Simulation summary

DFT-r2SCAN run on Zn5Cd2Te7 (R3m, #160) finished: atomic volume = 30 Å³ per atom
DFT-PBEsol run on Mg3PtCu2 (P4/mmm) finished: atomic volume = 15 Å³ per atom
DFT-r2SCAN run on ZnLiRbS2 (I-4m2, #119) finished: atomic volume = 22 Å³ per atom
rigid-ion Morse (force field) run on columbite-type SnO2 finished: atomic volume = 12 Å³ per atom [observed: SnO2 (P42/mnm): volume = 11.91 Å³/atom (diffraction)]
DFT-PBEsol run on Ba2SrMgS4 (Cmmm) finished: atomic volume = 27 Å³ per atom
DFT-HSE06 run on RbAsSe3 (Immm, #71) finished: atomic volume = 35 Å³ per atom
HSEsol run on Zr2Mo2CN (P2/m) finished: atomic volume = 14 Å³ per atom
DFT-r2SCAN run on Mg4CoPt3Sb4 (P-43m) finished: atomic volume = 20 Å³ per atom
WC run on ZrAu4S4 (I-42m, #121) finished: atomic volume = 22 Å³ per atom
DFT-HSE06 run on PbAl3Hf8 (P422, #89) finished: atomic volume = 21 Å³ per atom
sX-LDA run on Sn2ZrS5Se (P3m1, #156), -1.6% biaxial strain in the (0001) plane finished: atomic volume = 22 Å³ per atom
HSEsol+SOC run on Pd2La2GeAs (P-6m2, #187) finished: atomic volume = 22 Å³ per atom
DFT-PBEsol run on Bi2Mg3CaN6 (P1, #1) finished: atomic volume = 15 Å³ per atom
DFT-HSE06 run on Ge5SSeTe3 (Cm), -2% biaxial strain in the (001) plane finished: atomic volume = 25 Å³ per atom
DFT-PBEsol run on AuCs2Br (R-3m, #166) finished: atomic volume = 46 Å³ per atom
r2SCAN+rVV10 run on CrSi2 (Fddd, #70), +1% biaxial strain in the (001) plane finished: atomic volume = 12 Å³ per atom [observed: unstrained CrSi2 (P6422): volume = 12.02 Å³/atom (diffraction)]
PBE0+SOC run on AlGaB2Sb4 (Pmm2, #25), +1% biaxial strain in the (001) plane finished: atomic volume = 23 Å³ per atom
DFT-r2SCAN run on orthorhombic NiGe, +1% uniaxial strain along [001] finished: atomic volume = 13 Å³ per atom [observed: unstrained NiGe (Pnma): volume = 13.40 Å³/atom (diffraction)]
vdW-DF3-opt1 run on BiIrSe (P213, #198) finished: atomic volume = 21 Å³ per atom
r2SCAN+rVV10 run on PdRa2O3 (Immm, #71) finished: atomic volume = 19 Å³ per atom
GAM run on hcp In (P63/mmc, #194), started as Cmcm finished: atomic volume = 28 Å³ per atom [observed: In (I4/mmm): volume = 26.14 Å³/atom (diffraction)]
PET-OMat-S (machine-learned potential) run on Tl2MgSiTe4 (I-42m, #121), +3% uniaxial strain along [100] finished: atomic volume = 33 Å³ per atom
HISS run on SnAl2Pd9 (P-3m1, #164) finished: atomic volume = 15 Å³ per atom
DFT-r2SCAN run on WV2Si6 (C222, #21) finished: atomic volume = 13 Å³ per atom